Computed values

monoclinic NaCuI2O6 (Pc, monoclinic) by MACE-MPA-0 (machine-learned potential) → V/N 19.1 Å³/atom
tetragonal HfO2 (P4_2/nmc, tetragonal) by PBE+U → V/N 11.2 Å³/atom [measured: HfO2 (P21/c): volume = 11.53 Å³/atom (diffraction)]
alpha-Cs3Sb2Cl9 (P321, trigonal) by SevenNet-0 (machine-learned potential) → V/N 36.9 Å³/atom [measured: volume = 33.68 Å³/atom (diffraction)]
rhombohedral Ta3MoO6 (R3, rhombohedral), -0.5% uniaxial strain along [0001] by PET-MAD-S 1.6 (machine-learned potential) → V/N 11.3 Å³/atom
gamma-Ge3N4 (Fd-3m) by DFT (LDA) → V/N 9.8 Å³/atom
rhombohedral InGaNAs (R3m, rhombohedral), at 4 GPa by MACE-MPA-0 (machine-learned potential) → V/N 18.6 Å³/atom
cubic Cr3Si (Fm-3m, cubic), +1% biaxial strain in the (110) plane by DFT-PBE (remark: doubtful) → V/N 11.9 Å³/atom [measured: unstrained Cr3Si (Pm-3n): volume = 11.81 Å³/atom (diffraction)]
tetragonal FePd6Au (P4/mmm, tetragonal), +0.5% biaxial strain in the (110) plane by DFT-PBE → V/N 15.4 Å³/atom
cubic Ba2BiIrO6 (Fm-3m, cubic) by DFT-PBEsol → V/N 15.2 Å³/atom
monoclinic AlTaO4 (C2/c, monoclinic) by DFT-PBEsol → V/N 9.4 Å³/atom [measured: AlTaO4 (C2/m): volume = 11.73 Å³/atom (diffraction)]
monoclinic RbFeTe2 (C2/c, monoclinic), +1.5% biaxial strain in the (100) plane by PET-OMat-S (machine-learned potential) → V/N 35.8 Å³/atom
monoclinic CoPd3Ge2Si2 (Pm, monoclinic) by MACE-MPA-0 (machine-learned potential) → V/N 14.7 Å³/atom